Calculated properties

Q: What does PBEsol give for an ordered W0.5Mo0.5B2(11-20) slab (space group R3m, #160) (film thickness 9.0 Å)?
A: The work function Φ is 5.0 eV.

Q: What does PBE give for a NiFe(11-20) slab (space group R-3m, #166) (film thickness 7.4 Å)?
A: The work function Φ is 3.8 eV.

Task: estimate the LDA result for an AlCu(11-20) slab (space group R-3m, #166) (film thickness 5.5 Å).
Answer: work function Φ 4.2 eV

Q: What does PBE give for a (001) film of ZnPt (about 7 Å thick)?
A: The work function Φ is 4.9 eV.

Task: estimate the LDA result for a (0001) film of MgO (about 11 Å thick, with Ni for the outermost Mg).
Answer: work function Φ 5.2 eV

Q: What does vdW-DF-C09 give for a two-dimensional (2D) nanosheet of CdI2-type vanadium ditelluride (4-layer-thick film)?
A: The work function Φ is 4.8 eV.
When VTe2 (P-3m1) is measured, the work function is 4.7 eV (film, 1 layer, (001) face, 300 K, synchrotron photoemission).

Task: estimate the PBE result for a TaNbN(100) slab (space group P4/nmm, #129) (film thickness 7.9 Å).
Answer: work function Φ 3.6 eV

Q: What does LDA give for a two-dimensional (2D) nanosheet of MnSnH3 (space group Cmcm, #63) (1L nanosheet)?
A: The work function Φ is 4.4 eV.

Q: What does r²SCAN give for the (0001) surface of hcp Pd (space group P63/mmc) (9.1 Å film)?
A: The work function Φ is 5.3 eV.
When Pd (fcc, Fm-3m) is measured, the work function is 5.12 eV.

Q: What does PBE give for the (11-20) surface of RuIrSi4 (space group R-3m) (8.0 Å film)?
A: The work function Φ is 4.8 eV.

Q: What does PBE give for a PtCuSn2(010) slab (space group Pnnm, #58) (film thickness 7.1 Å)?
A: The work function Φ is 4.1 eV.

Q: What does RPBE give for a Ta6Mo(001) slab (space group C2/m, #12) (film thickness 7.2 Å)?
A: The work function Φ is 3.1 eV.

Task: estimate the PBEsol result for Sb substituting for Ge in a sheet of GeS (12.5% Sb) (remark: doubtful).
Answer: work function Φ 3.7 eV

Task: estimate the r²SCAN+D4 result for a LaOBiTe2(110) slab (space group P4/nmm, #129) (film thickness 6.4 Å).
Answer: work function Φ 3.5 eV

Task: estimate the LDA result for a GeSi4C(010) slab (space group Imm2, #44) (film thickness 7.2 Å).
Answer: work function Φ 4.9 eV

Q: What does PBEsol give for a (11-20) slab of Ba2N (dibarium nitride) (space group R-3m, #166) (film thickness 3.9 Å)?
A: The work function Φ is 1.8 eV.